DFT results

the Mg-Pd-Cu compound Mg3Pd2Cu (space group P4/mmm) was studied in HSE06, where its frequency of the lowest Γ-point optical mode (negative values denote imaginary frequencies) equals 87.79 cm⁻¹.
the Ni-Co-Pd compound NiCo2Pd (space group P4mm) was studied in AM05, where its volume per atom equals 11.5 A^3/atom.
the cesium lithium silver telluride CsLiAg2Te2 (space group P-3m1) was studied in HSE06, where its E_form equals -0.73 eV per atom.
Within r²SCAN, Ba2MgIn3 (space group Cm) is found to have an E_form of -0.54 eV per atom.
the Co-Ni-Cu compound CoNiCu8 (space group P2/m) was studied in SevenNet-l3i5 (machine-learned potential), where its volume per atom equals 11.6 A^3/atom.
Ta2Nb2CN (space group P3m1) (-1% biaxial strain parallel to (0001)) was studied in r²SCAN, where its volume per atom equals 13.6 A^3/atom.
the Ru-Rh-Ag compound RuRh2Ag (space group P3m1) was studied in MACE-MPA-0 (machine-learned potential), where its volume per atom equals 14.9 A^3/atom.
SrZn2O3 (space group Immm) was studied in r²SCAN, where its electron effective mass equals 0.30 mₑ.
K2NaLiZn2Te4 (space group C222) was studied in HSE06 (remark: doubtful: it includes the strain energy of another functional's geometry), where its ΔH_mix relative to KLiZnTe2 (I-4m2) and KNaZnTe2 (I-4m2) equals -1.159 meV atom⁻¹.
Within LDA, rock-salt InP (space group Fm-3m) (+0.5% biaxial strain parallel to (110)) is found to have a computed energy band gap of 0.00 eV. Experiment gives unstrained InP (zincblende, F-43m) a band gap of 1.42 eV (direct).
Within HISS, InGa4As2Sb3 (space group R3m) (+1.5% uniaxial strain along [0001]) is found to have an E(ε) − E(0) of 2.273 meV atom⁻¹ and a σ_uniaxial (tensile > 0) of 1.792 GPa.
the lanthanum yttrium rhodium carbide LaY2Rh3C6 (space group C2) was studied in rev-vdW-DF2 (remark: doubtful: it includes the strain energy of another functional's geometry), where its E_form equals -0.36 eV per atom.
Within PBEsol, the La-Ti-Pd-Au compound LaTi2PdAu (space group I4mm) is found to have an elastic stiffness constant C33 of 121.5 GPa, an elastic stiffness constant C44 of 27.12 GPa, a Poisson's ratio (Voigt–Reuss–Hill average) of 0.397, a speed of sound (longitudinal, polycrystalline) of 4.039 km/s, a transverse elastic wave velocity in the polycrystal of 1.667 km/s and a Debye temperature from elastic constants of 203.9 K.
the tantalum silicide TaSi (space group Cmcm) was studied in optB88-vdW (remark: doubtful), where its average v_F equals 5.409 10⁵ m/s.
Within vdW-DF-cx, the copper tin bismuth telluride CuSnBiTe (space group R3m) is found to have a mean density of states in a window of roughly ±0.2 eV centred on E_F of 0.147 states/eV per atom.
Ga3AlP2Sb2 (space group R3m) (+2.4% uniaxial strain along [11-20]) was studied in PET-OMAD-S (machine-learned potential), where its frequency of the lowest Γ-point optical mode (negative values denote imaginary frequencies) equals 37.81 cm⁻¹.
A-type Y2O3 (space group P-3m1) was studied in HSE06, where its volume per atom equals 13.5 A^3/atom. In experiments on Y2O3 (Ia-3), the volume is 14.87 Å³/atom (diffraction).
Al4CO4 (space group Cmc2_1) (+1.5% uniaxial deformation along [001]) was studied in EV93, where its computed energy band gap equals 4.44 eV.
Within PBEsol, GaB4AsP3Sb (space group P1) is found to have an estimated Vickers hardness (empirical correlation) of 16.09 GPa, a speed of sound (longitudinal, polycrystalline) of 7.678 km/s, a transverse elastic wave velocity in the polycrystal of 4.812 km/s and a Debye temperature from elastic constants of 646.7 K.
Within HSE06, the yttrium cobalt germanide YCo2Ge2 (space group I4/mmm) (-1.5% biaxial strain parallel to (001)) is found to have a frequency of the lowest Γ-point optical mode (negative values denote imaginary frequencies) of 150.3 cm⁻¹.
Cu2SiSeTe2 (space group Cmc2_1) was studied in PET-OMat-S (machine-learned potential), where its E_form equals -0.12 eV per atom.
Within HSE06, the Ta-Ru-Ni compound Ta2RuNi (space group P4/mmm) is found to have an E_form of -0.25 eV per atom.
Within PET-MAD-S 1.6 (machine-learned potential), CuPtSn8 (space group C222) is found to have a Hill-averaged shear modulus G_H of 20.06 GPa, a Young's modulus (Voigt–Reuss–Hill average) of 53.63 GPa, a frequency of the highest optical mode at Γ in the computed cell of 151.1 cm⁻¹, a Poisson's ratio (Voigt–Reuss–Hill average) of 0.337, a speed of sound (longitudinal, polycrystalline) of 3.130 km/s and a transverse elastic wave velocity in the polycrystal of 1.552 km/s.
Within WC, chalcopyrite MgSiAs2 (+1.6% biaxial strain parallel to (100)) is found to have a computed smallest direct gap of 1.194 eV. Measurements on unstrained MgSiAs2 (I-42d) find a band gap of 1.83 eV.
wurtzite BP (+0.75% biaxial strain parallel to (11-20)) was studied in PBEsol, where its volume per atom equals 11.7 A^3/atom. Experimentally, unstrained BP (F-43m) has a volume of 11.77 Å³/atom (diffraction).
Within PBEsol, In5Br3I2 (space group C2/m) is found to have a B_0 of 15 GPa.
the Ba-Sr-Pt-Ni compound BaSr3Pt4Ni4 (space group Pmm2) was studied in vdW-DF2, where its mean density of states in a window of roughly ±0.4 eV centred on E_F equals 0.793 states/eV per atom and its ΔH_mix relative to SrPtNi (Imma) and BaPtNi (Imma) equals 6.813 meV atom⁻¹.
Within optPBE-vdW, the zirconium vanadium chromium germanide Zr4V3CrGe4 (space group C2/m) (at a pressure of 15 GPa) is found to have a mean density of states in a window of roughly ±0.4 eV centred on E_F of 0.496 states/eV per atom.
Within HSE06, Ga2Al2N3As (space group P3m1) (at 5 GPa) (remark: without LO-TO splitting) is found to have an ω_max(Γ) of 737 cm⁻¹.
the strontium indium oxide Sr2In2O5 (space group I-42m) (using the Ba2In2O5 cell parameters) was studied in r²SCAN (remark: without LO-TO splitting), where its ω_max(Γ) equals 673 cm⁻¹.
Within SOGGA, the bismuth aluminum telluride BiAlTe3 (space group P2_1/m) (remark: without LO-TO splitting) is found to have an ω_max(Γ) of 382 cm⁻¹.
Within PBEsol, BaLaS2F (space group P4/nmm) (+0.5% biaxial strain parallel to (100)) (remark: without LO-TO splitting) is found to have an ω_max(Γ) of 363 cm⁻¹.